First-principles data

cubic BaSrTiRuO6 in F-43m was studied in DFT (PBEsol), where its V/N equals 12.2 Å3/atom.
Na2ThF6 in P321 was studied in DFT (PBEsol), where its V/N equals 13.2 Å3/atom.
Ba2PtSi in R3m was studied in DFT (PBEsol), where its V/N equals 35.5 Å3/atom.
monoclinic Y2Au2ZnHg2 in Cm was studied in HSE06 hybrid DFT, where its V/N equals 21.8 Å3/atom.
hexagonal ThNiAl in P-62m was studied in DFT (PBEsol), where its V/N equals 18.8 Å3/atom.
orthorhombic ordered CsAu2As0.5P0.5 in Amm2 was studied in HSE06 hybrid DFT, where its V/N equals 33.5 Å3/atom.
Within PET-MAD-S 1.6 (machine-learned potential), tetragonal LaPdAuSn2 in P4/nmm is found to have a V/N of 23.4 Å3/atom.
Ga5PAs4 in I-4m2 was studied in SevenNet-l3i5 (machine-learned potential), where its V/N equals 23.1 Å3/atom.
trigonal PdPtBi2 in P-3m1 was studied in PET-OMat-S (machine-learned potential), where its V/N equals 23.4 Å3/atom.
rhombohedral TlInZrBr6 in R3 was studied in optB88-vdW, where its V/N equals 32.4 Å3/atom.
tetragonal YScInN3 in P4/nmm was studied in PET-OMAD-S+D3(BJ) (machine-learned potential), where its V/N equals 12.4 Å3/atom.
hexagonal NpI3 (neptunium(III) iodide) in P63/m was studied in r2SCAN meta-GGA (remark: not the ground state), where its V/N equals 39.3 Å3/atom.
Within DFT-LDA, Ti2CPb in C2/m is found to have a V/N of 15.0 Å3/atom.
tetragonal HfPd2Ag in P4/mmm was studied in DFT (PBEsol), where its V/N equals 16.5 Å3/atom.
Within r2SCAN meta-GGA, monoclinic ordered Ba2NBr0.25Cl0.25I0.5 in P2/m is found to have a V/N of 30.2 Å3/atom.
Within r2SCAN meta-GGA, cubic Ta3Cr in Fm-3m is found to have a V/N of 16.4 Å3/atom.
orthorhombic La3RhAu in Cmcm was studied in DFT (PBEsol), where its V/N equals 28.6 Å3/atom.
Within MACE-MPA-0 (machine-learned potential), orthorhombic K2Ag2GeSe4 in Fddd is found to have a V/N of 29.3 Å3/atom.
tetragonal LaGa6 in P4/nbm was studied in PET-MAD-S 1.6 (machine-learned potential) (remark: doubtful), where its V/N equals 20.4 Å3/atom.
Within PET-MAD-S 1.6 (machine-learned potential), monoclinic ordered Fr4HgAs0.5P1.5 in Pm is found to have a V/N of 45.9 Å3/atom.
tetragonal TaRhNiZn in I-4m2 was studied in WC, where its V/N equals 13.6 Å3/atom.
Within DFT-LDA, UWB4 in Cmmm (remark: doubtful) is found to have a V/N of 10.1 Å3/atom.
Within r2SCAN meta-GGA, orthorhombic Ti3Se in Cmcm is found to have a V/N of 16.3 Å3/atom.
Within PET-OMat-S (machine-learned potential), orthorhombic MnFe4Co6Ge in Imm2 is found to have a V/N of 11.7 Å3/atom.
Within MACE-MPA-0 (machine-learned potential), tetragonal Ti3NbCo2 in P4/mmm is found to have a V/N of 14.7 Å3/atom.
Within PBEsol+D3, orthorhombic K2TeI2Br2 in Fmmm is found to have a V/N of 36.9 Å3/atom.
tetragonal KNaAuAsO4 in I-4 was studied in r2SCAN meta-GGA, where its V/N equals 15.2 Å3/atom.
Within PET-OMAD-S+D3(BJ) (machine-learned potential), stibnite antimony(III) sulfide is found to have a V/N of 21.8 Å3/atom. Measurements on it find a volume of 24.33 Å³/atom (225 K, diffraction).
Within DFT (PBEsol), orthorhombic ordered Ta0.5Nb0.5Rh3Co3Al in Imm2 is found to have a V/N of 12.7 Å3/atom.
monoclinic Zr3SSe5 in Cm was studied in rev-vdW-DF2, where its V/N equals 24.7 Å3/atom.
Within r2SCAN-L, tetragonal Ta5WSn2 in P-4m2 is found to have a V/N of 18.3 Å3/atom.
monoclinic ordered LiGaSe1.5S0.5 in C2 was studied in r2SCAN meta-GGA, where its V/N equals 22.4 Å3/atom.